formula & symmetry & case & observed & theory & result \\
\hline
M'-yttrium tantalate & - & -3% (100) biaxial strain & unstrained YTaO4 (C2/c): band gap 5.0 eV (transmittance) & RPBE & calculated smallest direct gap 4.423 eV \\
rubidium aluminate & Fd-3m & - & - & LDA & shear modulus (Hill average) 41.85 GPa; Young's modulus (Hill average) 110.7 GPa; elastic constant C11 124.6 GPa; elastic constant C12 94.14 GPa; elastic constant C44 80.01 GPa \\
AlB2N2P & Cm & +1% biaxial strain in the (001) plane & - & PBE+D3(BJ) & energy relative to the unstrained cell 1.459 meV/atom; mean in-plane stress, positive in tension 2.137 GPa \\
AlGaSc2Se6 & R3 & - & - & GGA-PBEsol & hole mass (harmonic mean over directions) 0.327 m_e; shear modulus (Hill average) 30.05 GPa; Young's modulus (Hill average) 75.69 GPa; elastic constant C11 102.1 GPa; elastic constant C12 37.52 GPa \\
ordered VGe0.5Si1.5 & C2 & - & - & PET-OMat-S (machine-learned potential) & bulk modulus 163 GPa \\
HfMgO7Si2 & C2 & +2.4% (010) biaxial strain & - & GGA-PBE & calculated smallest direct gap 4.897 eV \\
Ga5P3As2 & R3m & - & - & GFN1-xTB (tight binding) & volume 23.0 Å³/atom \\
HfZrSe4 & - & sheet & - & PBE0@PBE & calculated smallest direct gap 1.851 eV \\
silver chromate & Cmcm & - & - & r²SCAN & calculated smallest direct gap 1.187 eV \\
CdI2-type vanadium ditelluride & - & - & - & SevenNet-0 (machine-learned potential) & energy of formation -0.35 eV/atom \\
Hf2NbO8W & Cmmm & - & - & LDA & calculated band gap 0.00 eV \\
zirconia & Pbcn & - & ZrO2 (monoclinic, P21/c): smallest direct gap 5.3 eV (electron energy loss spectroscopy) & GGA-PBEsol & calculated smallest direct gap 4.321 eV \\
InGaPAs & R3m & - & - & GGA-PBE & lattice constant a 4.141 Å; lattice constant c 20.28 Å; density 4.805 g/cm³; mean distance to the nearest neighbour 2.460 Å; shortest distance from P to its first shell of neighbours 2.382 Å; longest distance from P to its first shell of neighbours 2.555 Å \\
BaO6SrZr2 & Pmm2 & under uniaxial strain of +2.4% in the [001] direction & - & LDA & longest distance from Zr to its first shell of neighbours 2.221 Å; mean transverse strain -0.587 % \\
Ta3VSe8 & - & sheet & - & LDA & energy of formation -0.74 eV/atom \\
MnRh & Pm-3m & - & MnRh (tetragonal CuAu (L1_0) type, P4/mmm): ordered moment 2.3 μB (for Mn, 77 K, neutron diffraction) & SCAN & spin polarisation near the Fermi level 72.09 %; largest spin moment on one atom 3.703 μB \\